Crystal & Space group & measured & Method & Result \\
\hline
W₄TiSi₁₀ & #139 & - & r2SCAN & density of states at the Fermi energy 0.17 per eV per atom \\
MgZnTeSe & R3m & - & r2SCAN + SOC & VB spin splitting 0.00 meV; CB spin splitting 0.00 meV; CB spin-splitting coefficient α 0.07 eV Å \\
ScPdLaSe₃ & #11 & - & r2SCAN & minimum palladium–selenium bond distance d_min 2.52 Å; minimum scandium–selenium bond distance d_min 2.67 Å; minimum lanthanum–selenium bond distance d_min 3.02 Å \\
InAu₆CuBa₂ & #12 & - & r2SCAN & enthalpy of formation -0.50 eV/atom \\
Zn₄Mg₃Ba₂ & #64 & - & r2SCAN & absorption cross section per unit volume of a small sphere in water from 400 to 700 nm 22 μm²/μm³; absorption cross section per unit volume of a small sphere in water from 700 to 1350 nm 4.0 μm²/μm³ \\
Zn₂AgPd₂ & #127 & - & r2SCAN & imaginary dielectric function ε2 (interband only) at 3 eV 9.9; imaginary dielectric function ε2 (interband only) at 5 eV 4.0 \\
Na2Yb2B2TeO10 & P21/c & - & r2SCAN & G-modulus 50.5 GPa; Young's modulus of elasticity 132 GPa; Poisson's ratio ν 0.30; ρ_calc 5.83 g/cm3; bulk modulus B 110 GPa; universal anisotropy index (5G_V/GR + KV/KR − 6) 0.51 \\
PdRbI₂Br₆ & #1 & - & r2SCAN+rVV10 & hole mass along an axis tilted 14° from [111] 1.9 m₀; hole mass along an axis tilted 12° from [1−11] 2.0 m₀; hole mass along an axis tilted 33° from [10−1] 25 m₀ \\
Nb4MoFe & P4/mmm & - & r2SCAN & maximum ρλ over the transport axes 20.8 ×10⁻¹⁶ Ω m² \\
CuBiF₆ & #148 & - & r2SCAN+U & distance to the convex hull 33 meV/atom; ρ_calc 5.64 g/cm3; energy of formation including the spin-orbit interaction -1.997 eV/atom \\
C₅H₁₀N₂O & #9 & volume 9.34 Å³/atom (200 K, diffraction) & r2SCAN+rVV10 & V/N 8.6 Å3/atom \\
Al₂Ga₂Ag₅ & #12 & - & r2SCAN & reflectance at a wavelength of 450 nm 76 %; reflectance at a wavelength of 550 nm 76 %; reflectance at a wavelength of 633 nm 75 %; reflectance at a wavelength of 650 nm 75 % \\
PtNiV & #44 & - & r2SCAN & Fermi-level DOS projected onto V 3d orbitals (per eV per V atom) 1.19; Fermi-level DOS projected onto Ni 3d orbitals (per eV per Ni atom) 0.67; Fermi-level DOS projected onto Pt 5d orbitals (per eV per Pt atom) 0.27 \\
InCuSeS & #24 & - & r2SCAN & stiffness coefficient c44 34.9 GPa; stiffness coefficient c55 36.3 GPa; stiffness coefficient c66 36.2 GPa \\
AgYSe₂ & #156 & - & r2SCAN+rVV10 & enthalpy of formation -1.40 eV/atom \\
SnGa₄Zn₃Sr₂ & #115 & - & r2SCAN & reflectance at a wavelength of 450 nm 60 %; reflectance at a wavelength of 550 nm 58 %; reflectance at a wavelength of 633 nm 54 %; reflectance at a wavelength of 650 nm 54 % \\